First-principles data

compound	symmetry	lab value	theory	computed largest spacing between adjacent energy levels near the Fermi level [eV]	computed electronic gap between occupied and empty levels [eV]
nickelous oxide	R-3m, No. 166	band gap 4.0 eV (powder, O K-edge x-ray emission and absorption)	DFT (r2SCAN)	2.365	2.365